DFT results

[r²SCAN] Sr2Pd3Pt [R-3m]: E_form = -0.7 eV atom⁻¹
[r²SCAN] Zr₂SeS₂ [Immm, #71]: E_form = -1.7 eV atom⁻¹
[r²SCAN] Ni₄Lu₃Ca₅ [Pmm2, #25]: E_form = -0.2 eV atom⁻¹
[r²SCAN] In₅Ti₃ [Cmmm, #65]: E_form = -0.2 eV atom⁻¹
[r²SCAN] tetragonal MoB, ISPIN = 1: E_form = -0.5 eV atom⁻¹ [experimental value: MoB (I41/amd): formation enthalpy -103.9 kJ/mol (powder, 298 K)]
[r²SCAN] anti-Ruddlesden–Popper Ba4As2O [I4/mmm]: E_form = -1.8 eV atom⁻¹
[HSE06] PtYP [P6̄m2, #187]: E_form = -1.5 eV atom⁻¹
[r²SCAN+rVV10] ScLiCl₄ [P2/m, #10]: E_form = -2.4 eV atom⁻¹